Relaxed structures from a DFT study of interstitial Fe in LiTaO3 (R3c)

They can include metastable forms and reference structures, such as a clean host or a free molecule. Learned potentials proposed many of the starting structures, and made any amorphous part.

A periodic cell (FeLi16O48Ta16, charge +1, net moment 3 μB), relaxed in HSE06 with forces of up to 0.13 eV/Å left:
81
Lattice="5.1374 -8.8982 0 -5.1374 -8.8982 0 -5.1374 -2.9661 -9.201" pbc="T T T"
Li -7.702 -7.506 -9.169
Li -5.122 -3.025 -9.193
Li -2.589 -7.524 -9.14
Li -5.13 -11.934 -8.679
Ta -5.147 -14.871 -8.453
Ta -7.71 -10.488 -8.487
Ta -2.581 -10.468 -8.472
Ta -5.128 -6.008 -8.495
O -4.198 -19.586 -7.516
O -4.122 -16.193 -7.502
O -6.789 -15.099 -7.497
O -1.616 -15.117 -7.512
O -1.567 -11.778 -7.522
O -6.69 -11.74 -7.454
O -4.201 -10.689 -7.46
O -7.067 -8.921 -7.54
O -1.963 -8.934 -7.517
O -4.134 -7.321 -7.513
O -4.495 -4.487 -7.515
O -4.506 -13.367 -7.431
Li -5.144 -17.868 -7.076
Li -2.571 -13.424 -6.884
Li -5.14 -8.991 -6.882
Li -2.558 -4.51 -6.867
Ta -2.542 -16.397 -6.22
Ta 0.004 -11.979 -6.198
Ta -2.601 -7.478 -6.191
Ta -5.134 -11.943 -6.077
O -3.541 -17.727 -5.234
O -3.191 -14.877 -5.214
O -6.15 -13.256 -5.157
O -1.01 -13.266 -5.221
O -3.498 -12.148 -5.158
O -5.776 -10.408 -5.158
O -0.657 -10.425 -5.249
O -3.569 -8.787 -5.19
O -6.067 -7.707 -5.207
O -0.929 -7.68 -5.238
O -3.209 -5.966 -5.195
O -3.515 -3.265 -5.206
Li -2.581 -10.466 -4.571
Li -5.138 -6.013 -4.57
Li 0.001 -6.004 -4.584
Li -2.55 -1.58 -4.588
Ta 0.001 -8.978 -4.06
Ta -2.568 -13.481 -3.897
Ta -5.136 -8.956 -3.859
Ta -2.588 -4.534 -3.861
O -1.635 -18.071 -2.88
O -1.563 -14.75 -2.894
O -4.204 -13.678 -2.916
O 0.912 -13.648 -2.895
O -1.973 -11.897 -2.95
O -4.124 -10.251 -2.881
O 0.969 -10.224 -2.882
O -1.563 -9.209 -2.891
O 0.583 -7.505 -2.888
O -4.504 -7.44 -2.889
O -1.59 -5.827 -2.877
O -1.969 -2.981 -2.908
Li -2.577 -7.513 -2.297
Li 2.559 -7.481 -2.292
Li 0.008 -3.048 -2.31
Fe -0.146 -11.918 -1.988
Ta -0.007 -14.924 -1.557
Ta -2.56 -10.47 -1.588
Ta 2.598 -10.453 -1.581
Ta 0.001 -6.004 -1.583
Li 0.002 -8.93 -1.531
O -1.026 -16.236 -0.602
O -3.533 -11.774 -0.598
O 1.591 -11.768 -0.591
O -3.193 -8.912 -0.614
O 1.835 -8.947 -0.604
O -0.951 -7.387 -0.608
O -3.509 -6.22 -0.592
O 1.623 -6.236 -0.603
O -0.623 -4.477 -0.616
O -0.922 -1.76 -0.603
O -0.669 -13.418 -0.538
O -0.887 -10.483 -0.524

A periodic cell (FeLi16O48Ta16, net moment 2 μB), relaxed in HSE06 with forces of up to 0.35 eV/Å left:
81
Lattice="5.1374 -8.8982 0 -5.1374 -8.8982 0 -5.1374 -2.9661 -9.201" pbc="T T T"
Li -5.143 -11.844 -9.193
Li -7.696 -7.411 -9.183
Ta -7.636 -10.368 -8.523
Ta -2.614 -10.34 -8.513
Ta -5.156 -5.979 -8.508
Ta -5.144 -14.831 -8.379
O -4.183 -19.462 -7.56
O -1.616 -11.705 -7.56
O -4.474 -4.419 -7.594
O -4.151 -16.164 -7.478
O -1.648 -15.077 -7.544
O -6.791 -15.021 -7.476
O -4.478 -13.304 -7.475
O -6.676 -11.68 -7.511
O -4.215 -10.588 -7.514
O -7.065 -8.847 -7.522
O -1.949 -8.843 -7.528
O -4.135 -7.249 -7.512
Li -2.55 -13.388 -6.9
Li -5.147 -8.896 -6.863
Li -0.01 -8.912 -6.888
Li -2.576 -4.42 -6.884
Ta -0.018 -11.859 -6.418
Ta -2.568 -16.338 -6.164
Ta -5.111 -11.856 -6.16
Ta -2.587 -7.42 -6.166
O -0.959 -13.337 -5.374
O -0.686 -10.278 -5.276
O -3.57 -17.649 -5.202
O -3.203 -14.808 -5.238
O -6.121 -13.169 -5.203
O -3.462 -12.055 -5.213
O -5.759 -10.339 -5.202
O -3.585 -8.724 -5.203
O -6.068 -7.655 -5.21
O -0.938 -7.604 -5.212
O -3.21 -5.892 -5.211
O -3.499 -3.193 -5.233
Li -5.101 -14.812 -4.581
Li -7.691 -10.386 -4.615
Li -2.601 -10.345 -4.595
Li -5.124 -6.007 -4.629
Ta -2.466 -13.367 -3.957
Fe -0.178 -11.956 -4.024
Ta -5.147 -8.902 -3.855
Ta -0.043 -8.903 -3.911
Ta -2.565 -4.425 -3.91
O -1.661 -18.018 -2.917
O -1.551 -14.683 -2.909
O -4.185 -13.573 -2.895
O 0.9 -13.533 -2.915
O -1.89 -11.747 -2.875
O 0.945 -10.281 -2.92
O -4.14 -10.2 -2.893
O -1.653 -9.09 -2.908
O -4.506 -7.368 -2.907
O 0.625 -7.388 -2.928
O -1.571 -5.747 -2.929
O -1.947 -2.914 -2.916
Li -5.114 -11.884 -2.303
Li -2.558 -7.394 -2.282
Li 2.552 -7.415 -2.302
Li -0.005 -11.824 -1.769
Ta 0.032 -5.89 -1.674
Ta -0.006 -14.832 -1.565
Ta -2.562 -10.381 -1.559
Ta 2.556 -10.388 -1.576
O -1.004 -16.138 -0.609
O -0.617 -13.287 -0.583
O -3.573 -11.696 -0.625
O 1.546 -11.676 -0.573
O -3.198 -8.834 -0.623
O 1.922 -8.844 -0.643
O -1.005 -7.221 -0.634
O 1.643 -6.151 -0.628
O -3.498 -6.128 -0.627
O -0.629 -4.392 -0.638
O -0.954 -1.696 -0.62
O -0.935 -10.593 -0.55
Li -5.126 -8.9 -0.108
Li -2.571 -13.345 -0.011

A periodic cell (FeLi16O48Ta16, charge -1, net moment 1 μB), relaxed in HSE06 with forces of up to 0.18 eV/Å left:
81
Lattice="5.1374 -8.8982 0 -5.1374 -8.8982 0 -5.1374 -2.9661 -9.201" pbc="T T T"
Li -5.173 -11.821 -9.158
Li -0.032 -11.814 -9.017
Ta -5.17 -5.941 -8.552
Ta -5.135 -14.802 -8.454
Ta -2.566 -10.437 -8.463
Ta -7.751 -10.384 -8.44
O -6.64 -11.711 -7.572
O -4.139 -16.144 -7.499
O -6.764 -15.045 -7.519
O -4.473 -13.303 -7.497
O -1.539 -11.65 -7.459
O -4.21 -10.586 -7.496
O -7.095 -8.872 -7.46
O -1.939 -8.84 -7.54
O -4.192 -19.541 -7.44
O -1.613 -15.053 -7.439
O -4.191 -7.208 -7.43
O -4.547 -4.489 -7.389
Li -7.664 -13.343 -6.929
Li -2.534 -13.296 -6.904
Li -0.008 -8.968 -6.895
Li -5.168 -8.923 -6.868
Ta -2.624 -16.319 -6.156
Ta -5.182 -11.841 -6.168
Ta -2.531 -7.467 -6.208
Ta 0.124 -11.938 -6.005
Li -5.043 -6.088 -5.859
O -3.16 -2.983 -5.404
O -1.201 -13.253 -5.338
O -3.081 -5.889 -5.302
O -3.582 -17.639 -5.172
O -6.104 -13.177 -5.216
O -3.539 -12.046 -5.178
O -5.737 -10.302 -5.203
O -3.566 -8.697 -5.17
O -0.915 -7.682 -5.214
O -6.088 -7.618 -5.212
O -3.292 -14.833 -5.147
O -0.618 -10.401 -5.128
Li -7.606 -10.298 -4.567
Li -2.589 -10.389 -4.541
Li -0.12 -5.931 -4.525
Ta -2.689 -4.365 -4.01
Fe -0.121 -13.584 -3.907
Ta -2.681 -13.331 -3.899
Ta -0.021 -8.909 -3.856
Ta -5.14 -8.817 -3.843
O -1.559 -5.717 -2.952
O -1.655 -17.966 -2.906
O -1.583 -14.616 -2.856
O -4.256 -13.532 -2.865
O -2.07 -11.781 -2.895
O -4.186 -10.173 -2.873
O -1.662 -9.1 -2.878
O 0.608 -7.378 -2.897
O -1.969 -2.854 -2.933
O 0.97 -10.189 -2.842
O -4.488 -7.376 -2.823
O 1.143 -13.579 -2.586
Li -5.195 -11.849 -2.435
Li -2.565 -7.324 -2.26
Li 2.526 -7.391 -2.202
Li -0.097 -11.74 -2.148
Ta -2.615 -10.36 -1.565
Ta 2.564 -10.396 -1.599
Ta -0.077 -5.936 -1.607
Ta -0.044 -14.815 -1.534
O -1.029 -16.157 -0.567
O -0.656 -13.283 -0.576
O -3.584 -11.704 -0.567
O 1.568 -11.67 -0.581
O -0.952 -10.6 -0.611
O 1.934 -8.857 -0.598
O -1.073 -7.238 -0.633
O 1.574 -6.158 -0.612
O -0.694 -4.407 -0.577
O -0.943 -1.669 -0.569
O -3.253 -8.889 -0.54
O -3.56 -6.191 -0.485
Li 2.508 -13.386 -0.006
Li 2.559 -4.496 -0.015

A periodic cell (FeLi16O48Ta16, charge -2), relaxed in HSE06 with forces of up to 0.15 eV/Å left:
81
Lattice="5.1374 -8.8982 0 -5.1374 -8.8982 0 -5.1374 -2.9661 -9.201" pbc="T T T"
Li -5.178 -11.792 -9.15
Li -0.03 -11.792 -9.003
Ta -5.144 -14.814 -8.471
Ta -2.538 -10.436 -8.471
Ta -5.169 -5.93 -8.538
Ta -7.772 -10.367 -8.444
O -6.63 -11.697 -7.57
O -4.159 -16.154 -7.501
O -1.634 -15.077 -7.48
O -6.771 -15.038 -7.512
O -4.478 -13.314 -7.503
O -4.202 -10.583 -7.504
O -7.101 -8.87 -7.458
O -1.935 -8.838 -7.524
O -4.188 -19.557 -7.414
O -1.542 -11.66 -7.442
O -4.194 -7.211 -7.425
O -4.539 -4.492 -7.381
Li -7.657 -13.319 -6.919
Li -2.539 -13.321 -6.917
Li -0.006 -8.989 -6.894
Li -5.178 -8.93 -6.871
Ta -2.638 -16.308 -6.154
Ta -5.16 -11.842 -6.181
Ta -2.534 -7.459 -6.206
Ta 0.092 -11.977 -5.946
Li -5.058 -6.084 -5.806
O -1.184 -13.399 -5.428
O -3.175 -2.996 -5.396
O -3.095 -5.883 -5.287
O -3.596 -17.644 -5.176
O -3.294 -14.831 -5.167
O -6.104 -13.162 -5.22
O -3.501 -12.037 -5.206
O -5.726 -10.309 -5.201
O -3.566 -8.689 -5.168
O -0.921 -7.669 -5.204
O -6.098 -7.64 -5.224
O -0.64 -10.407 -5.116
Li -7.604 -10.299 -4.579
Li -2.604 -10.377 -4.528
Li -0.092 -5.895 -4.514
Ta -2.705 -4.354 -4.004
Ta -2.571 -13.294 -3.929
Fe -0.19 -13.668 -3.837
Ta -0.027 -8.903 -3.85
Ta -5.143 -8.819 -3.84
O -1.549 -5.693 -2.957
O -1.664 -17.964 -2.906
O -1.592 -14.716 -2.901
O -4.19 -13.551 -2.851
O -2.119 -11.711 -2.877
O -4.21 -10.166 -2.86
O -1.667 -9.075 -2.87
O 0.613 -7.385 -2.893
O -1.96 -2.845 -2.937
O 0.964 -10.191 -2.844
O -4.457 -7.393 -2.824
O 1.149 -13.543 -2.57
Li -5.165 -11.877 -2.463
Li -0.131 -11.765 -2.212
Li 2.535 -7.395 -2.189
Li -2.548 -7.298 -2.225
Ta -0.047 -14.789 -1.604
Ta 2.564 -10.396 -1.595
Ta -2.615 -10.348 -1.552
Ta -0.045 -5.907 -1.621
O -1.043 -16.153 -0.568
O -0.672 -13.275 -0.583
O 1.571 -11.674 -0.58
O -0.948 -10.585 -0.604
O 1.929 -8.863 -0.597
O -1.065 -7.212 -0.639
O 1.582 -6.158 -0.596
O -0.678 -4.388 -0.591
O -0.948 -1.657 -0.56
O -3.577 -11.689 -0.547
O -3.271 -8.872 -0.533
O -3.559 -6.191 -0.485
Li 2.517 -13.398 -0.027
Li 2.559 -4.496 -0.023

A periodic cell (FeLi16O48Ta16, charge -2), relaxed in HSE06 with forces of up to 0.15 eV/Å left:
81
Lattice="5.1374 -8.8982 0 -5.1374 -8.8982 0 -5.1374 -2.9661 -9.201" pbc="T T T"
Li -5.181 -11.789 -9.149
Li -0.025 -11.799 -8.994
Ta -5.139 -14.804 -8.463
Ta -2.547 -10.439 -8.466
Ta -5.168 -5.93 -8.54
Ta -7.772 -10.378 -8.444
O -6.633 -11.704 -7.566
O -4.159 -16.155 -7.506
O -1.639 -15.081 -7.49
O -6.767 -15.04 -7.514
O -4.473 -13.305 -7.495
O -4.209 -10.581 -7.5
O -7.099 -8.877 -7.465
O -1.932 -8.839 -7.53
O -4.193 -19.553 -7.416
O -1.542 -11.654 -7.441
O -4.191 -7.219 -7.431
O -4.533 -4.501 -7.392
Li -7.658 -13.326 -6.921
Li -2.533 -13.32 -6.926
Li -0.006 -8.993 -6.887
Li -5.182 -8.927 -6.872
Ta -2.635 -16.315 -6.16
Ta -5.165 -11.833 -6.181
Ta -2.534 -7.466 -6.206
Ta 0.094 -11.975 -5.948
Li -5.051 -6.082 -5.826
O -1.188 -13.399 -5.442
O -3.176 -3.006 -5.386
O -3.083 -5.891 -5.287
O -3.589 -17.645 -5.176
O -3.3 -14.838 -5.177
O -6.095 -13.167 -5.215
O -3.501 -12.034 -5.209
O -5.729 -10.304 -5.197
O -3.569 -8.694 -5.164
O -0.919 -7.669 -5.207
O -6.093 -7.63 -5.228
O -0.646 -10.385 -5.112
Li -7.607 -10.304 -4.581
Li -2.603 -10.377 -4.523
Li -0.089 -5.9 -4.509
Ta -2.681 -4.367 -3.997
Fe -0.16 -13.617 -3.868
Ta -2.613 -13.315 -3.938
Ta -0.033 -8.91 -3.855
Ta -5.146 -8.806 -3.84
O -1.542 -5.703 -2.953
O -1.664 -17.962 -2.907
O -1.598 -14.706 -2.891
O -2.11 -11.72 -2.88
O -4.213 -10.153 -2.859
O -1.674 -9.068 -2.868
O 0.611 -7.39 -2.886
O -1.957 -2.843 -2.934
O -4.216 -13.55 -2.839
O 0.966 -10.192 -2.842
O -4.475 -7.352 -2.843
O 1.165 -13.566 -2.576
Li -5.166 -11.87 -2.458
Li -0.124 -11.76 -2.211
Li 2.53 -7.396 -2.191
Li -2.558 -7.294 -2.229
Ta -0.056 -14.792 -1.573
Ta -2.605 -10.352 -1.556
Ta 2.563 -10.398 -1.595
Ta -0.044 -5.916 -1.614
O -1.035 -16.159 -0.563
O -0.674 -13.269 -0.586
O 1.575 -11.675 -0.574
O -0.945 -10.586 -0.594
O 1.928 -8.861 -0.59
O -1.076 -7.217 -0.633
O 1.59 -6.161 -0.593
O -0.676 -4.393 -0.589
O -0.951 -1.656 -0.561
O -3.573 -11.687 -0.549
O -3.272 -8.871 -0.539
O -3.566 -6.186 -0.48
Li 2.523 -13.399 -0.021
Li 2.556 -4.496 -0.026

A periodic cell (FeLi16O48Ta16, charge +4, net moment 4 μB), relaxed in HSE06 with forces of up to 0.30 eV/Å left:
81
Lattice="5.1374 -8.8982 0 -5.1374 -8.8982 0 -5.1374 -2.9661 -9.201" pbc="T T T"
Li -7.672 -16.267 -9.198
Li -2.621 -16.307 -9.199
Ta -5.155 -6.022 -8.553
Ta -7.662 -10.355 -8.525
Ta -2.65 -10.318 -8.537
Ta -5.13 -14.827 -8.343
O -1.64 -11.753 -7.587
O -4.398 -4.441 -7.573
O -4.239 -19.434 -7.537
O -1.584 -15.053 -7.492
O -6.732 -11.651 -7.492
O -4.234 -10.585 -7.513
O -1.95 -8.899 -7.49
O -7.066 -8.845 -7.519
O -4.114 -7.255 -7.522
O -4.112 -16.14 -7.444
O -6.767 -15.069 -7.433
O -4.52 -13.29 -7.429
Li -5.153 -17.726 -6.957
Li -7.613 -13.377 -6.987
Li -2.613 -13.416 -6.947
Li -5.138 -8.884 -6.849
Ta -0.042 -11.927 -6.624
Ta -2.523 -16.38 -6.183
Ta -5.126 -11.785 -6.177
Ta -2.629 -7.436 -6.173
O -0.971 -13.128 -5.25
O -3.557 -17.631 -5.173
O -3.176 -14.779 -5.221
O -6.22 -13.132 -5.224
O -3.536 -12.055 -5.151
O -5.779 -10.312 -5.187
O -3.591 -8.741 -5.2
O -0.935 -7.726 -5.212
O -6.054 -7.64 -5.194
O -3.205 -5.905 -5.169
O -0.586 -10.547 -5.083
O -3.697 -3.139 -5.1
Li -5.151 -14.843 -4.778
Li -5.151 -5.971 -4.653
Li -2.61 -10.355 -4.586
Li -7.671 -10.348 -4.577
Ta -2.637 -13.434 -3.947
Fe 0 -11.878 -3.947
Ta -5.13 -8.888 -3.853
Ta 0.004 -8.81 -3.876
Ta -2.474 -4.475 -3.909
O 0.793 -13.279 -2.994
O -1.613 -11.86 -3.001
O -1.622 -18.039 -2.879
O -1.569 -14.631 -2.914
O -4.205 -13.543 -2.902
O 0.909 -10.342 -2.922
O -4.073 -10.196 -2.908
O -1.6 -9.124 -2.896
O 0.666 -7.361 -2.895
O -4.524 -7.323 -2.908
O -1.584 -5.778 -2.897
O -1.962 -2.94 -2.908
Li -2.534 -16.344 -2.315
Li -5.111 -11.818 -2.34
Li -2.611 -7.418 -2.311
Li 0.018 -11.834 -1.658
Ta -0.052 -14.819 -1.558
Ta -2.539 -10.353 -1.557
Ta 2.564 -10.404 -1.557
Ta -0.005 -5.931 -1.593
O -3.561 -11.71 -0.675
O 1.924 -8.839 -0.654
O -3.508 -6.139 -0.654
O -1.026 -16.117 -0.625
O -3.185 -8.861 -0.618
O -0.998 -7.24 -0.611
O 1.627 -6.11 -0.605
O -0.66 -4.418 -0.62
O -0.938 -1.716 -0.612
O -0.596 -13.295 -0.544
O 1.556 -11.66 -0.528
O -0.949 -10.618 -0.529
Li -5.15 -8.898 -0.523
Li 0.002 -8.93 -0.004

A periodic cell (FeLi16O48Ta16, charge +3, net moment 5 μB), relaxed in DD-RSH-CAM with forces of up to 0.20 eV/Å left:
81
Lattice="5.1374 -8.8982 0 -5.1374 -8.8982 0 -5.1374 -2.9661 -9.201" pbc="T T T"
Li -5.131 -3.033 -9.098
Li -5.122 -11.924 -8.691
Ta -5.146 -6.025 -8.474
Ta -5.138 -14.894 -8.389
Ta -7.683 -10.464 -8.448
Ta -2.593 -10.453 -8.447
O -4.174 -19.61 -7.513
O -4.136 -16.203 -7.498
O -6.783 -15.117 -7.517
O -1.637 -15.141 -7.502
O -4.525 -13.375 -7.453
O -1.556 -11.75 -7.522
O -6.663 -11.743 -7.455
O -7.079 -8.93 -7.497
O -1.979 -8.923 -7.506
O -4.143 -7.305 -7.48
O -4.532 -4.493 -7.51
O -4.193 -10.709 -7.437
Li -5.152 -17.912 -7.068
Li -2.544 -13.413 -6.9
Li -5.141 -8.99 -6.904
Li -2.58 -4.495 -6.899
Ta -2.541 -16.396 -6.192
Ta 0.005 -11.978 -6.189
Ta -2.629 -7.475 -6.191
Ta -5.124 -11.923 -6.059
O -3.562 -17.701 -5.203
O -3.167 -14.88 -5.184
O -1.023 -13.24 -5.206
O -0.639 -10.42 -5.245
O -3.587 -8.771 -5.182
O -6.076 -7.721 -5.186
O -0.95 -7.681 -5.224
O -3.189 -5.961 -5.179
O -3.526 -3.279 -5.197
O -6.144 -13.236 -5.139
O -3.511 -12.154 -5.116
O -5.764 -10.403 -5.144
Li -2.569 -10.451 -4.611
Li -5.143 -5.995 -4.608
Li 0.01 -5.993 -4.553
Li -2.581 -1.587 -4.611
Ta -0.051 -8.942 -4.076
Ta -2.562 -13.491 -3.883
Ta -5.143 -8.947 -3.883
Ta -2.543 -4.52 -3.876
O -1.637 -18.074 -2.876
O -1.537 -14.733 -2.888
O -4.176 -13.7 -2.891
O 0.892 -13.526 -2.871
O -1.819 -11.944 -2.857
O -4.11 -10.265 -2.904
O 0.894 -10.313 -2.852
O -1.581 -9.224 -2.888
O 0.556 -7.532 -2.869
O -4.505 -7.42 -2.9
O -1.585 -5.802 -2.863
O -1.99 -2.972 -2.898
Li -2.546 -7.485 -2.314
Li 2.522 -7.462 -2.312
Li -0.003 -3.088 -2.313
Fe 0.009 -11.931 -2.139
Ta 0.011 -14.989 -1.552
Ta -2.651 -10.429 -1.587
Ta 2.631 -10.409 -1.579
Li -0.02 -8.948 -1.552
Ta 0.001 -6.01 -1.557
O -0.576 -13.317 -0.682
O 1.49 -11.744 -0.68
O -0.882 -10.668 -0.682
O -1.012 -16.198 -0.568
O -3.589 -11.752 -0.607
O -3.169 -8.944 -0.582
O 1.849 -8.939 -0.605
O -0.953 -7.393 -0.594
O -3.5 -6.254 -0.592
O 1.622 -6.249 -0.595
O -0.619 -4.49 -0.598
O -0.962 -1.773 -0.57
Li -2.555 -13.427 -0.045
Li -2.584 -4.525 -0.042

A periodic cell (FeLi16O48Ta16, charge +2, net moment 4 μB), relaxed in DD-RSH-CAM with forces of up to 0.12 eV/Å left:
81
Lattice="5.1374 -8.8982 0 -5.1374 -8.8982 0 -5.1374 -2.9661 -9.201" pbc="T T T"
Li -5.133 -3.029 -9.11
Li -5.136 -11.928 -8.689
Ta -7.693 -10.463 -8.456
Ta -2.593 -10.462 -8.456
Ta -5.137 -6.018 -8.48
Ta -5.136 -14.89 -8.431
O -4.179 -19.605 -7.506
O -4.132 -16.188 -7.503
O -6.771 -15.125 -7.518
O -1.626 -15.134 -7.502
O -4.536 -13.377 -7.457
O -1.559 -11.754 -7.515
O -6.677 -11.739 -7.456
O -4.196 -10.709 -7.452
O -7.083 -8.926 -7.513
O -1.975 -8.933 -7.51
O -4.136 -7.304 -7.492
O -4.527 -4.492 -7.502
Li -5.148 -17.895 -7.066
Li -2.558 -13.415 -6.894
Li -5.142 -8.99 -6.9
Li -2.57 -4.507 -6.888
Ta -2.544 -16.38 -6.196
Ta 0.003 -11.98 -6.184
Ta -2.61 -7.482 -6.195
Ta -5.135 -11.938 -6.067
O -3.559 -17.7 -5.221
O -3.178 -14.881 -5.199
O -6.143 -13.242 -5.151
O -1.023 -13.243 -5.202
O -5.766 -10.409 -5.151
O -0.639 -10.425 -5.234
O -3.582 -8.775 -5.189
O -6.076 -7.718 -5.193
O -0.944 -7.688 -5.231
O -3.18 -5.965 -5.2
O -3.526 -3.279 -5.193
O -3.514 -12.161 -5.141
Li -2.578 -10.459 -4.598
Li -5.136 -6.002 -4.595
Li 0.005 -5.996 -4.562
Li -2.573 -1.584 -4.599
Ta -0.02 -8.956 -4.061
Ta -2.567 -13.471 -3.869
Ta -5.142 -8.95 -3.879
Ta -2.568 -4.54 -3.863
O -1.622 -18.072 -2.871
O -1.548 -14.73 -2.885
O -4.196 -13.701 -2.9
O 0.93 -13.652 -2.9
O -1.956 -11.934 -2.874
O -4.116 -10.254 -2.896
O 0.967 -10.215 -2.867
O -1.566 -9.225 -2.883
O 0.558 -7.515 -2.871
O -4.508 -7.439 -2.893
O -1.577 -5.814 -2.867
O -1.997 -2.98 -2.895
Li -2.552 -7.491 -2.312
Li 2.532 -7.467 -2.307
Li -0.004 -3.076 -2.314
Fe -0.007 -11.919 -2.176
Ta 0.007 -14.977 -1.55
Ta -2.633 -10.425 -1.577
Ta 2.627 -10.42 -1.57
Ta 0 -6.008 -1.565
Li -0.008 -8.938 -1.544
O -1.017 -16.214 -0.576
O -0.59 -13.359 -0.64
O -3.578 -11.747 -0.594
O 1.545 -11.731 -0.629
O -0.911 -10.608 -0.629
O -3.19 -8.926 -0.592
O 1.852 -8.936 -0.6
O -0.956 -7.39 -0.596
O -3.505 -6.248 -0.585
O 1.62 -6.246 -0.596
O -0.618 -4.487 -0.6
O -0.94 -1.765 -0.577
Li -2.577 -4.523 -0.021
Li 2.583 -4.536 -0.023

A periodic cell (FeLi16O48Ta16, net moment 2 μB), relaxed in DD-RSH-CAM:
81
Lattice="5.1374 -8.8982 0 -5.1374 -8.8982 0 -5.1374 -2.9661 -9.201" pbc="T T T"
Li -2.568 -16.309 -9.184
Li -5.145 -11.855 -9.2
Ta -7.64 -10.372 -8.539
Ta -2.61 -10.352 -8.515
Ta -5.149 -5.982 -8.518
Ta -5.141 -14.834 -8.368
O -4.177 -19.458 -7.575
O -1.63 -11.695 -7.578
O -4.473 -4.44 -7.609
O -4.141 -16.157 -7.48
O -1.622 -15.081 -7.533
O -6.776 -15.044 -7.466
O -4.498 -13.312 -7.458
O -6.68 -11.668 -7.508
O -4.215 -10.607 -7.516
O -7.079 -8.851 -7.528
O -1.967 -8.856 -7.521
O -4.123 -7.245 -7.514
Li -2.545 -13.384 -6.889
Li -7.709 -13.327 -6.894
Li -5.15 -8.897 -6.877
Li -0.009 -8.913 -6.894
Ta -0.005 -11.866 -6.453
Ta -2.56 -16.347 -6.18
Ta -5.121 -11.842 -6.17
Ta -2.602 -7.425 -6.177
O -3.199 -14.82 -5.258
O -0.98 -13.215 -5.314
O -3.569 -17.634 -5.194
O -6.142 -13.152 -5.205
O -3.501 -12.064 -5.194
O -5.747 -10.334 -5.201
O -0.639 -10.299 -5.241
O -3.591 -8.715 -5.202
O -6.073 -7.662 -5.207
O -0.951 -7.627 -5.215
O -3.2 -5.903 -5.206
O -3.509 -3.213 -5.203
Li -5.153 -5.967 -4.652
Li -5.116 -14.816 -4.599
Li -7.687 -10.384 -4.62
Li -2.587 -10.352 -4.61
Ta -2.556 -13.402 -3.953
Fe -0.081 -11.871 -3.954
Ta -5.142 -8.899 -3.858
Ta -0.038 -8.872 -3.921
Ta -2.549 -4.435 -3.912
O -1.642 -18.034 -2.913
O -1.557 -14.648 -2.899
O -4.244 -13.583 -2.888
O 0.894 -13.509 -2.923
O -1.813 -11.769 -2.876
O 0.942 -10.266 -2.906
O -4.117 -10.192 -2.905
O -1.63 -9.107 -2.909
O -4.53 -7.365 -2.911
O 0.622 -7.381 -2.928
O -1.588 -5.754 -2.917
O -1.964 -2.924 -2.909
Li -5.121 -11.875 -2.305
Li -2.567 -7.414 -2.286
Li 2.56 -7.411 -2.306
Li 0.015 -11.815 -1.708
Ta 0.017 -5.887 -1.659
Ta -0.009 -14.82 -1.577
Ta -2.546 -10.401 -1.582
Ta 2.562 -10.388 -1.575
O -3.578 -11.701 -0.652
O 1.936 -8.845 -0.65
O -1.012 -16.111 -0.62
O -0.59 -13.287 -0.573
O 1.543 -11.653 -0.562
O -3.168 -8.856 -0.632
O -1.015 -7.226 -0.628
O 1.619 -6.162 -0.622
O -3.506 -6.144 -0.643
O -0.637 -4.402 -0.62
O -0.958 -1.715 -0.629
O -0.943 -10.617 -0.54
Li -5.119 -8.901 -0.139
Li -2.565 -13.351 -0.028

A periodic cell (FeLi16O48Ta16, charge -2), relaxed in DD-RSH-CAM with forces of up to 0.16 eV/Å left:
81
Lattice="5.1374 -8.8982 0 -5.1374 -8.8982 0 -5.1374 -2.9661 -9.201" pbc="T T T"
Li -5.193 -11.77 -9.156
Li -7.72 -7.459 -9.197
Li -0.015 -11.796 -8.943
Ta -5.17 -5.919 -8.562
Ta -5.141 -14.799 -8.462
Ta -2.582 -10.434 -8.457
Ta -7.735 -10.393 -8.424
O -6.611 -11.697 -7.557
O -4.155 -16.133 -7.488
O -1.619 -15.127 -7.503
O -6.754 -15.043 -7.489
O -4.481 -13.314 -7.485
O -4.21 -10.588 -7.487
O -1.968 -8.838 -7.515
O -4.162 -19.573 -7.419
O -1.553 -11.632 -7.444
O -7.111 -8.885 -7.443
O -4.19 -7.184 -7.419
O -4.556 -4.483 -7.403
Li -2.503 -13.327 -6.955
Li -7.671 -13.319 -6.929
Li -0.006 -9.031 -6.878
Li -5.201 -8.917 -6.869
Ta -2.541 -7.46 -6.201
Ta -2.65 -16.309 -6.148
Ta -5.146 -11.851 -6.149
Ta 0.077 -11.991 -5.937
Li -5.09 -6.135 -5.931
O -1.232 -13.447 -5.534
O -3.182 -2.98 -5.378
O -3.131 -5.901 -5.253
O -3.605 -17.632 -5.173
O -6.119 -13.156 -5.212
O -3.503 -12.034 -5.188
O -5.716 -10.323 -5.185
O -3.58 -8.678 -5.159
O -6.103 -7.651 -5.228
O -0.946 -7.676 -5.193
O -3.267 -14.85 -5.138
O -0.63 -10.385 -5.117
Li -7.602 -10.296 -4.62
Li -2.601 -10.37 -4.515
Li -0.068 -5.859 -4.496
Fe -0.151 -13.705 -3.989
Ta -2.496 -13.281 -3.955
Ta -2.731 -4.346 -4.017
Ta -0.038 -8.908 -3.854
Ta -5.151 -8.808 -3.83
O -1.666 -17.967 -2.906
O -1.514 -14.639 -2.86
O -2.164 -11.689 -2.86
O -1.666 -9.08 -2.865
O 0.595 -7.391 -2.89
O -1.53 -5.676 -2.944
O -1.998 -2.85 -2.921
O -4.153 -13.579 -2.845
O 0.951 -10.177 -2.829
O -4.222 -10.133 -2.841
O -4.493 -7.375 -2.813
O 1.112 -13.612 -2.599
Li -5.15 -11.903 -2.527
Li -0.185 -11.786 -2.296
Li 2.525 -7.361 -2.223
Li -2.53 -7.275 -2.242
Ta -0.032 -5.893 -1.655
Ta 2.55 -10.399 -1.599
Ta -0.015 -14.832 -1.497
Ta -2.616 -10.339 -1.547
O -0.652 -13.288 -0.572
O 1.566 -11.654 -0.563
O -0.967 -10.599 -0.581
O 1.952 -8.852 -0.588
O -1.071 -7.186 -0.622
O 1.603 -6.188 -0.604
O -0.638 -4.387 -0.601
O -0.974 -1.669 -0.554
O -1.004 -16.146 -0.531
O -3.577 -11.665 -0.535
O -3.253 -8.851 -0.534
O -3.554 -6.168 -0.459
Li 2.553 -4.507 -0.056
